PBE predicts that Al2AsSb (No. 115) has a V/N of 27 Å³/atom. PBE predicts that C40 tungsten disilicide has a second-order elastic constant C44 of 136.8 GPa. rev-vdW-DF2 predicts that PbSnSbCl (No. 38) has an E_f of -0.3 eV atom⁻¹. GFN1-xTB (tight binding) gives Ga5AlP5As (No. 8) (biaxial ε_∥ = -1%, (001) plane) a V/N of 23 Å³/atom. PBE predicts that RuCoPdSi6 (No. 107) (biaxial ε_∥ = +3.6%, (110) plane) has a V/N of 15 Å³/atom. r2SCAN gives Sc2CdSnO6 (No. 187) a calculated electronic band gap of 0.0 eV. optB88-vdW gives W2Mo2S3Se5 (No. 8) (biaxial ε_∥ = +1%, (100) plane) a directional harmonic mean hole mass ⟨1/m_h*⟩⁻¹ of 0.793 m0. HSE06 gives Li3Co2NiO6 (C2/m) a total magnetic moment per atom of 0.1 μB/atom. LDA predicts that La3Si2 (P4/mbm) (at 1 GPa) has an electronic density of states near the Fermi level (within about 0.2 eV) of 1.117 states/eV per atom. PBE predicts that GaAlN2 (P3m1) (-1% biaxial strain in the (0001) plane) has a unit cell dimension a of 3.141 angstrom, a unit-cell parameter c of 20.65 angstrom, a D_calc of 4.696 g cm⁻³, a mean nearest-neighbour distance of 1.917 angstrom, a minimum first-shell coordination distance d_min of Ga of 1.935 angstrom and a maximum distance from Ga to its first-shell neighbors of 1.983 angstrom. In experiments on AlSb (F-43m), the shear modulus is 31.9 GPa and the Young's modulus is 83 GPa (polycrystal, 298 K). PBE gives wurtzite aluminum antimonide a Hill shear modulus of 28.49 GPa, an aggregate Young's modulus Y (VRH) of 71.64 GPa, a second-order elastic constant C11 of 90.65 GPa, a second-order elastic constant C12 of 32.06 GPa and a second-order elastic constant C13 of 22.79 GPa. PET-OMat-S (machine-learned potential) predicts that a sheet of ZrTiSn2S8 (+0.75% biaxial strain in its plane) has an E_strain of 1.043 meV atom⁻¹ and a mean in-plane 2D stress (positive = tensile) of 0.569 N/m.